Computed values

We ran HSE12s on PtCu2 [Fm-3m] and found that its V/N is 16.3 Å³/atom. When Al₉Mo₂W [Fmmm] is calculated with vdW-DF2, the V/N is 15.8 Å³/atom. When BaGa₂O₄ [Ama2] is calculated with DFT-r2SCAN, the V/N is 15.8 Å³/atom. When YRh2NiB [P4/mmm] (-2% uniaxial strain along [100]) is calculated with PET-MAD-S 1.6 (machine-learned potential), the V/N is 13.9 Å³/atom. We ran rVV10 on Bi₂SeTe₂ [C2/m] and found that its V/N is 34.1 Å³/atom. In the lab, Pd3V (I4/mmm) shows a volume of 14.34 Å³/atom (diffraction). When Pd₃V [R3̄m] is calculated with SevenNet-0 (machine-learned potential), the V/N is 14.9 Å³/atom. When Au₂Ca₅O₈ [I4/mmm] is calculated with DFT-r2SCAN, the V/N is 13.1 Å³/atom. When Cd₂P₃SbSn₂ [C2] (ε_biax = +1.5% in the (010) plane) is calculated with DFT-PBEsol, the V/N is 27.4 Å³/atom.